DFT results

| crystal | symmetry | case | theory | remark | result | measured |
|---|---|---|---|---|---|---|
| SnPbGe4 | Cm, no. 8 | - | SOGGA | - | density of states within about 0.4 eV of the Fermi level 0.208 states/eV per atom | - |
| Rb2HfCl2I4 | C2/m, no. 12 | - | optB86b-vdW | doubtful: it includes the strain energy of another functional's geometry | formation energy -1.77 eV per atom | - |
| SrBaPCl | P3m1, no. 156 | - | DFT-PBEsol | - | calculated band gap 1.57 eV | - |
| YAgCuSi2 | I-4m2, no. 119 | - | DFT-HSE06 | - | bulk modulus 109 GPa | - |
| BeCdSeTe | Pmm2 | +0.5% biaxial strain in the (100) plane | DFT-HSE06 | - | lattice constant a 4.029 Å; lattice constant b 4.151 Å; lattice constant c 6.092 Å; density 5.346 g/cm³; mean distance to the nearest neighbour 2.446 Å; shortest distance from Te to its first shell of neighbours 2.467 Å | - |
| Sc2TiNbO7 | Cm, no. 8 | - | DFT-r2SCAN | without LO-TO splitting | highest zone-center phonon 802 cm⁻¹ | - |
| ZnMg | R-3m | - | BEEF-vdW | - | density of states within about 0.2 eV of the Fermi level 0.426 states/eV per atom; Drude plasma energy (mean over directions) 8.749 eV; Drude plasma energy (in the basal plane) 8.945 eV; Drude plasma energy (along c) 8.342 eV; resistivity times mean free path, ρλ (mean over directions) 8.004 10⁻¹⁶ Ω m²; resistivity times mean free path, ρλ (in the basal plane) 7.745 10⁻¹⁶ Ω m² | - |
| Ca2BrCl7 | P1, no. 1 | - | DFT-PBEsol | - | mean electronic relative permittivity 4.081; long-wavelength refractive index (mean over directions) 2.020 | - |
| Ga2AlBi3 | Pmm2, no. 25 | - | DFT-r2SCAN | - | density 6.829 g/cm³; mean distance to the nearest neighbour 2.751 Å; lattice constant a 4.503 Å; lattice constant b 13.50 Å; lattice constant c 6.348 Å; mean distance from the Bi site to its 4 nearest neighbours 2.754 Å | - |
| strontium aluminum niobate | I4/m, no. 87 | +2.4% strain along [110], no Poisson relaxation | DFT-r2SCAN | doubtful; without LO-TO splitting | highest zone-center phonon 825 cm⁻¹ | - |
| dihafnium silicide | I4/mcm, no. 140 | - | BEEF-vdW | - | density of states within about 0.2 eV of the Fermi level 0.405 states/eV per atom | - |
| Ca2Cu2AsSb | Amm2, no. 38 | - | optB88-vdW | - | density of states within about 0.4 eV of the Fermi level 0.170 states/eV per atom | - |
| Sc2InYN4 | R-3m, no. 166 | - | optB86b-vdW | - | electron effective mass 0.40 electron masses | - |
| B2ClBr5 | Pm, no. 6 | - | AM05 | doubtful | hole mass (harmonic mean over directions) 3.010 m_e | - |
| Bi4S4ICl3 | P3m1, no. 156 | - | SOGGA | - | mean electronic relative permittivity 7.530; long-wavelength refractive index (mean over directions) 2.744 | - |
| silver fluoride | I4/mmm, no. 139 | in the unit cell of HgF | r2SCAN+rVV10 | without LO-TO splitting | highest zone-center phonon 213 cm⁻¹ | - |
| Mg3Sc3Cu2 | P-62m, no. 189 | - | DFT-HSE06 | - | formation energy -0.11 eV per atom | - |
| ZnAlPS | R3m | - | PBE0-1/3 | - | calculated band gap 4.25 eV | - |
| silicon ditelluride | Ibam, no. 72 | under biaxial strain of +1.5% in the (001) plane, other dimensions fixed | HSE06+D3(BJ) | - | calculated band gap 0.43 eV | - |
| magnesium sulfide | P42/mnm, no. 136 | - | PET-MAD-S 1.6+D3(BJ) (machine-learned potential) | - | volume 23.3 Å³ per atom | MgS (Fm-3m): volume = 17.61 Å³/atom (diffraction) |
| B2 nickel monoaluminide | - | +1% strain applied along the [110] axis | WC | - | density of states within about 0.2 eV of the Fermi level 0.417 states/eV per atom; mean Fermi velocity 6.968 10⁵ m/s | - |
| InGa2BP4 | R3m, no. 160 | under biaxial strain of +1% in the (0001) plane, other dimensions fixed | GW (G0W0@HSE06) | - | calculated smallest direct gap 1.051 eV | - |
| La4NiGa3 | Pmm2, no. 25 | - | DFT-HSE06 | - | density of states within about 0.2 eV of the Fermi level 0.685 states/eV per atom | - |
| Sc6Sn2SiTe3 | C2/m, no. 12 | under an applied pressure of 0.5 GPa | AM05 | - | calculated band gap 0.00 eV | - |
| iron monoboride | Cmcm, no. 63 | shear strain of +2.25% between the [100] and [001] directions | DFT-r2SCAN | - | lowest optical phonon at the zone centre (negative if imaginary) 240.5 cm⁻¹ | - |
| AlNbO4 | I-4m2 | - | MACE-MPA-0+D3(BJ) (machine-learned potential) | - | shear modulus (Hill average) 59.18 GPa; Young's modulus (Hill average) 159.0 GPa; elastic constant C11 314.6 GPa; elastic constant C12 139.8 GPa; elastic constant C13 127.3 GPa; elastic constant C33 179.8 GPa | - |
| AgCuGa2SeSTe2 | P1, no. 1 | - | DFT-HSE06 | - | mean distance from S to its 4 nearest neighbours 2.398 Å | - |
| RbK3I4Br2Cl2 | P1 | - | DFT-PBEsol | - | density 3.322 g/cm³; mean distance to the nearest neighbour 3.003 Å; lattice constant a 6.453 Å; lattice constant b 6.458 Å; lattice constant c 11.53 Å; mean distance from Rb to its 5 nearest neighbours 3.302 Å | - |
| Na2ScBiS4 | P2/m | - | DFT-PBEsol | - | volume 21.6 Å³ per atom | - |
| CaNiSi2 | R3m, no. 160 | - | DFT-PBEsol | - | phonon-limited resistivity at 300 K 24.5 μΩ cm | - |
| ScNi2In | Immm, no. 71 | - | SevenNet-0 (machine-learned potential) | - | volume 15.5 Å³ per atom | - |
| Zr2AuCu | P4/mmm, no. 123 | - | DFT-PBEsol | - | Drude plasma energy (along c) 4.924 eV; resistivity times mean free path, ρλ (mean over directions) 10.15 10⁻¹⁶ Ω m²; resistivity times mean free path, ρλ (in the basal plane) 12.02 10⁻¹⁶ Ω m²; resistivity times mean free path, ρλ (along c) 7.746 10⁻¹⁶ Ω m²; Poisson's ratio (Hill average) 0.428; longitudinal speed of sound in a polycrystal 4.070 km/s | - |